| compound | space group | case | method | remark | result | expt. |
|---|---|---|---|---|---|---|
| CdZn<sub>4</sub>Se<sub>2</sub>Te<sub>3</sub> | C2/m | at 1.5 GPa | LDA | - | DOS within ~0.2 eV of E<sub>F</sub> 0.287 states/eV per atom | - |
| Ca<sub>5</sub>Bi<sub>2</sub>O<sub>2</sub> | P4/mmm | +2.4% biaxial strain in the (001) plane | HSE06 | - | computed band-gap energy 1.59 eV | - |
| Sr<sub>2</sub>BiI | P4/mmm | - | r²SCAN | - | average volume per atom 39.7 Å^3/atom | - |
| ScPb | Pnma | - | GGA-PBEsol | - | DOS within ~0.2 eV of E<sub>F</sub> 0.653 states/eV per atom; G<sub>VRH</sub> 26.67 GPa; isotropic Young's modulus in the Voigt–Reuss–Hill (VRH) scheme 70.72 GPa; Poisson's ratio (Hill) 0.326; longitudinal wave velocity of the polycrystalline aggregate 3.477 km s⁻¹; transverse elastic wave velocity in the polycrystal 1.768 km s⁻¹ | - |
| YTa<sub>3</sub>O<sub>9</sub> | Pnma | - | HSE06 | - | computed smallest valence-to-conduction band gap at the same k-point 4.309 eV | - |
| Co<sub>3</sub>GaAl<sub>2</sub> | I4/mmm | I4/mmm order with 67% unlike pairs | SevenNet-0 (machine-learned potential) | - | transverse elastic wave velocity in the polycrystal 3.125 km s⁻¹; Debye temperature from elastic wave velocities 459.3 K | - |
| TaNbNiAl<sub>5</sub> | Pmm2 | - | HSE06 | - | formation energy -0.36 eV per atom | - |
| SrPbTe<sub>2</sub> | P4/mmm | on the lattice of CaPbTe2 | LDA | - | computed smallest valence-to-conduction band gap at the same k-point 0.978 eV | - |
| Ir<sub>4</sub>Mg<sub>3</sub>Si | I4/mmm | - | r2SCAN+SOC | - | average volume per atom 14.0 Å^3/atom | - |
| Ca<sub>2</sub>Ge<sub>3</sub>O<sub>8</sub> | C2/m | - | r²SCAN | - | formation energy -2.40 eV per atom | - |
| LiMnZrS4 | Imma | - | PET-OMat-S (machine-learned potential) | doubtful: it relaxed to a cell whose proportions differ from the given one's by over 8% | G<sub>VRH</sub> 20.40 GPa; isotropic Young's modulus in the Voigt–Reuss–Hill (VRH) scheme 53.82 GPa; Poisson's ratio (Hill) 0.319; longitudinal wave velocity of the polycrystalline aggregate 4.851 km s⁻¹; transverse elastic wave velocity in the polycrystal 2.501 km s⁻¹; Debye temperature from elastic wave velocities 304.8 K | - |
| LuAlC | Cmcm | on the lattice of YAlC | r²SCAN | - | computed band-gap energy 0.00 eV | - |
| Mg<sub>2</sub>Ti<sub>3</sub>GaO<sub>8</sub> | R-3m | - | PBEsol+DMFT | - | computed band-gap energy 0.00 eV | - |
| Li<sub>4</sub>SiGeS<sub>6</sub> | P1 | - | evGW0@r2SCAN | - | computed band-gap energy 4.88 eV | - |
| ZnIn<sub>4</sub>P<sub>4</sub>S | R3m | - | GGA-PBEsol | - | average volume per atom 24.3 Å^3/atom | - |
| GaAl<sub>6</sub>Sb<sub>4</sub>As<sub>3</sub> | R3m | - | HSE06 | - | computed band-gap energy 0.96 eV | - |
| C<sub>6</sub>H<sub>10</sub>Cl<sub>4</sub>N<sub>4</sub>Sn | P-1 | at 1.5 GPa | r2SCAN+D3(BJ) | - | computed smallest valence-to-conduction band gap at the same k-point 1.721 eV | - |
| Ca<sub>2</sub>Pb<sub>2</sub>SbPAs<sub>2</sub> | P1 | - | GGA-PBEsol | doubtful: the gap is so narrow that the bands may be inverted | conduction-band effective mass 0.68 m_e | - |
| Pb<sub>2</sub>CdBeSe<sub>4</sub> | P3m1 | - | LDA | doubtful: it includes the strain energy of another functional's geometry | formation energy -0.34 eV per atom | - |
| C8H18N2O4 | C2/m | at 3 GPa | HSE06+D3(BJ) | - | average volume per atom 7.1 Å^3/atom | C8H18N2O4 (C2/m) at ambient pressure: volume = 8.38 Å³/atom (298 K, diffraction) |
| Mn<sub>4</sub>NiC<sub>2</sub>As | P-6m2 | - | GGA-PBEsol | - | DOS within ~0.2 eV of E<sub>F</sub> 0.732 states/eV per atom; spin polarization near the Fermi level -10.33 %; G<sub>VRH</sub> 82.21 GPa; isotropic Young's modulus in the Voigt–Reuss–Hill (VRH) scheme 213.5 GPa; elastic stiffness coefficient c<sub>11</sub> 272.0 GPa; elastic stiffness coefficient c<sub>12</sub> 90.03 GPa | - |
| InSc<sub>2</sub>Al<sub>4</sub>N<sub>7</sub> | R3m | +1% biaxial strain in the (0001) plane | r²SCAN | - | conduction-band effective mass 0.40 m_e | - |
| MgMnO3 | Cmcm | - | r²SCAN | not the ground state | computed band-gap energy 1.00 eV | - |
| In2BSbAs2 | Imm2 | -0.5% uniaxial strain along [100] | HSE06 | - | computed band-gap energy 0.00 eV | - |
| TiPt<sub>2</sub>S<sub>2</sub>Se<sub>4</sub> | P3m1 | - | r2SCAN+rVV10 | - | DOS within ~0.2 eV of E<sub>F</sub> 0.223 states/eV per atom | - |
| Pb<sub>3</sub>S<sub>2</sub>Te | P-3m1 | P3m1 order with 17% unlike pairs | B1WC | - | computed band-gap energy 0.93 eV | - |
| PdNiGe<sub>2</sub> | P2<sub>1</sub>/m | -3.6% uniaxial strain along [001], other dimensions held | HSE06 | - | computed band-gap energy 0.00 eV | - |
| KRbSn<sub>2</sub>O<sub>3</sub> | R-3m | - | DD-PBE0 | - | computed smallest valence-to-conduction band gap at the same k-point 2.060 eV; median ħω of optical transitions 5.836 eV | - |
| CaPbSn<sub>2</sub>O<sub>6</sub> | Fm-3m | - | SevenNet-l3i5 (machine-learned potential) | - | lowest optical-branch frequency at the BZ center (negative for an imaginary mode) -215.4 1/cm | - |
| Cs2Rb2Hg2PAs | Pm | - | GGA-PBEsol | - | DOS within ~0.2 eV of E<sub>F</sub> 0.239 states/eV per atom | - |
| Li<sub>3</sub>BiSe<sub>4</sub> | I-42m | - | LDA | - | computed smallest valence-to-conduction band gap at the same k-point 0.667 eV | - |
| Rb<sub>2</sub>SnH<sub>5</sub>F | I4mm | - | LDA | - | formation energy -0.62 eV per atom | - |